When MgNiO2 (#141) (+2% biaxial strain in the (001) plane, other dimensions held) is calculated with DFT-LDA (remark: not the ground state), the total magnetic moment per atom is 0.25 μ_B/atom.

We ran mBJ on MgGeAs2 (I-42d) (at 2 GPa) and found that its theoretical band gap is 1.78 eV.

When TiRuIrAl (#216) is calculated with DFT-LDA, the bulk modulus is 260 GPa.

We ran GGA-PBEsol on alpha-YC2 (-2% biaxial strain in the (001) plane) and found that its DOS near EF (about ±0.2 eV) is 0.250 states/eV per atom, its average vF is 9.488 10⁵ m/s, its total energy per atom referenced to zero strain is 10.06 meV per atom and its average of the two in-plane principal stresses (tension taken as positive) is -6.310 GPa.

We ran SCAN on Co2ZnGe2 (#164) and found that its DOS near EF (about ±0.2 eV) is 0.592 states/eV per atom.

We ran DFT-LDA on YTlSTe (R3m) and found that its bulk modulus is 43 GPa.

We ran r²SCAN on Mg2CdZnO4 (R-3m) (at 15 GPa) and found that its lattice thermal conductivity (κxx + κyy + κzz)/3 at 300 K is 14.71 W/m-K, its 300 K lattice thermal conductivity (LTC) transverse to the c axis is 16.87 W/m-K, its c-axis lattice thermal conductivity at 300 K is 10.37 W/m-K and its direction-averaged lattice contribution to the thermal conductivity at 300 K with every element isotopically pure is 15.39 W/m-K.

When SrCu2Ge (R-3m) (on the lattice of SrCu2Sn) is calculated with r²SCAN, the DOS near EF (about ±0.2 eV) is 0.249 states/eV per atom, the average vF is 6.948 10⁵ m/s, the direction-averaged ωp is 4.046 eV, the Drude ħω_p (ab-plane component) is 4.597 eV, the unscreened plasma frequency along c is 2.615 eV and the ρ × λ (directional average) is 23.16 10⁻¹⁶ Ω m².

When Hf2GaN (#194) is calculated with DFT-LDA (remark: doubtful: it includes the strain energy of another functional's geometry), the formation energy per atom is -1.35 eV per atom.

We ran HSE on CdZn4S2Te3 (R3m) (+0.8% biaxial strain in the (10-10) plane) and found that its lattice parameter a is 4.203 Å, its unit-cell parameter c is 51.91 Å, its mass density is 5.112 g/cm^3, its average nearest-neighbor distance is 2.497 Å, its shortest S nearest-neighbour distance is 2.347 Å and its largest S–ligand distance in the first coordination shell is 2.578 Å.

We ran HSE06+BSE on MgCN2 (#166) and found that its binding energy Eb of the lowest-energy direct exciton is 1.532 eV and its index of refraction at 589 nm (excitons included) is 1.927.

We ran M06-SX on AgSr2Br5 (#15) and found that its theoretical minimum direct band gap is 3.918 eV.

We ran GGA-PBEsol on LiYAl4 (#164) (remark: without LO-TO splitting) and found that its top zone-centre optical mode is 399 cm^-1.

When Zr3TiO8 (P-43m) (+0.8% biaxial strain in the (001) plane) is calculated with GGA-PBEsol (remark: without LO-TO splitting), the top zone-centre optical mode is 719 cm^-1.

When InGeS3 (#12) is calculated with HSE06+D3(BJ), the theoretical minimum direct band gap is 1.774 eV.

We ran optB88-vdW on Nb2TiMo (Fm-3m) (on the lattice of Nb2WMo) and found that its DOS near EF (about ±0.2 eV) is 1.472 states/eV per atom and its average vF is 4.415 10⁵ m/s.

We ran Tersoff (force field) on zinc blende SiGe (#216) (+2.4% uniaxial strain along [001]) (remark: without LO-TO splitting) and found that its top zone-centre optical mode is 445 cm^-1. In the lab, Si0.5Ge0.5 (diamond-type random alloy, Fd-3m) shows a highest zone-centre phonon of 490 cm⁻¹ (film, 300 K, Raman scattering).

We ran HSE on Ti2AlCu (#123) (remark: doubtful: a missing or small moment may come from starting with too little spin, or none) and found that its formation energy per atom is -0.19 eV per atom.

When Th2NAsO (#156) is calculated with r2SCAN+D3(BJ)-ATM, the volume per atom is 19.8 Å3/atom.

When SrMgTaPt2 (I-4m2) is calculated with optB86b-vdW, the formation energy per atom is -0.57 eV per atom.

When NbNi2Ag (#123) is calculated with MACE-MPA-0 (machine-learned potential) (remark: without LO-TO splitting), the top zone-centre optical mode is 205 cm^-1.

When HgZn3Te4 (#38) is calculated with HSE, the theoretical band gap is 1.36 eV.

We ran GGA-PBEsol on YScInN3 (#156) and found that its arithmetic mean of the Voigt and Reuss shear moduli is 105.1 GPa, its E_Hill is 265.1 GPa, its elastic stiffness constant C11 is 353.7 GPa, its elastic stiffness constant C12 is 112.4 GPa and its elastic stiffness constant C13 is 97.61 GPa.

We ran HSE on Sc2AlO (P63/mmc) and found that its DOS near EF (about ±0.2 eV) is 0.303 states/eV per atom, its arithmetic mean of the Voigt and Reuss shear moduli is 86.33 GPa, its E_Hill is 207.5 GPa, its elastic stiffness constant C11 is 217.3 GPa, its elastic stiffness constant C12 is 53.85 GPa and its elastic stiffness constant C13 is 69.93 GPa.